diaspore (AlO(OH)) (Pnma) was studied in r2SCAN, at 300 K with vibrations, where its volume equals 7 Å³ per atom. In experiments on it, the volume is 7.37 Å³/atom (diffraction).
Within BEEF-vdW, spinel CdYb2S4 is found to have a volume of 26 Å³ per atom. In the lab, CdYb2S4 (Fd-3m) shows a volume of 24.24 Å³/atom (diffraction).